| Formula | Space group | System | expt. | Method | Remark | Result |
|---|---|---|---|---|---|---|
| sapphire (Al₂O₃) | - | - | - | LDA | - | electron effective mass 0.40 mₑ |
| 3C-SiC | F-43m | +2% biaxial strain in the (001) plane | unstrained SiC (F-43m): volume = 10.35 Å³/atom (diffraction) | GFN1-xTB (tight binding) | - | average volume per atom 11.5 Å³ per atom |
| hexagonal WSi₂ | - | +1.6% biaxial strain in the (0001) plane | unstrained WSi2 (CrSi2 type (C40), P6222): density = 10.12 g/cm³ (X-ray density); unstrained WSi2 (CrSi2 type, hexagonal, P6222): a = 4.614, c = 6.414 Å (300 K) | GGA-PBE | - | cell parameter a 4.689 angstrom; c 6.574 angstrom; density 9.552 g/cc; average nearest-neighbor distance ⟨dNN⟩ 2.569 angstrom; shortest center-to-vertex distance in the W coordination polyhedron 2.583 angstrom; largest W–ligand distance in the first coordination shell 2.733 angstrom |
| B₂NP | #160 | -0.8% biaxial strain in the (11-20) plane | - | GFN1-xTB (tight binding) | - | average volume per atom 8.9 Å³ per atom |
| Nb2CoInS2 | Pm | +1.5% biaxial strain in the (001) plane | - | GGA-PBE | - | largest In–ligand distance in the first coordination shell 2.913 angstrom; lattice strain perpendicular to the (001) planes -1.327 % |
| InGa₂PBi₂ | #119 | +3% biaxial strain in the (001) plane | - | rev-vdW-DF2 | - | near-Fermi-level density of states (DOS, window half-width ≈ 0.2 eV) 0.163 states/eV per atom |
| Ta₂O₅ | #25 | +2% biaxial strain in the (001) plane, other dimensions held | - | GGA-PBE | - | average nearest-neighbor distance ⟨dNN⟩ 1.966 angstrom; shortest center-to-vertex distance in the O coordination polyhedron 1.931 angstrom; largest O–ligand distance in the first coordination shell 2.162 angstrom |
| YBi₂ | #64 | +1.8% shear strain between [001] and [100] | - | rSCAN | - | near-Fermi-level density of states (DOS, window half-width ≈ 0.4 eV) 0.380 states/eV per atom |
| Ag₃SbSe₃ | #161 | - | - | AM05 | doubtful: it includes the strain energy of another functional's geometry | heat of formation -0.08 eV atom⁻¹ |
| Zr₂W₂C₃ | #160 | +1% biaxial strain in the (0001) plane | - | r²SCAN | - | lattice strain perpendicular to the (0001) planes -0.776 % |
| Y₂InBN₄ | #8 | - | - | MACE-MPA-0 (machine-learned potential) | - | average volume per atom 18.0 Å³ per atom |
| YScInN3 | P3m1 | - | - | GGA-PBEsol | - | average volume per atom 12.6 Å³ per atom |
| Mn₂ZnS₃ | #71 | - | - | GGA-PBEsol | not the ground state | average volume per atom 15.5 Å³ per atom |
| Al₃B₃N₅Sb | #156 | - | - | LDA | doubtful: it includes the strain energy of another functional's geometry | heat of formation -0.56 eV atom⁻¹ |
| CsCl-type RuSi | - | - | - | PET-OMAD-S (machine-learned potential) | without LO-TO splitting | highest-frequency Γ mode without LO–TO splitting 241 cm⁻¹ |
| ordered Ge₀.₁₂₅Si₀.₈₇₅ | #25 | at 3 GPa | - | PET-OMat-S (machine-learned potential) | without LO-TO splitting | highest-frequency Γ mode without LO–TO splitting 514 cm⁻¹ |